C26H12S8 (P-1): theory against experiment

### Volume
| source | value | notes |
|---|---|---|
| lab | 12.85 Å³/atom | 113 K, diffraction |
| PET-MAD-S 1.6+D3(BJ) (machine-learned potential) | 12.82 Å³/atom | calculated |
| SevenNet-l3i5+D3(BJ) (machine-learned potential) | 12.71 Å³/atom | calculated |
| rVV10 | 12.56 Å³/atom | calculated |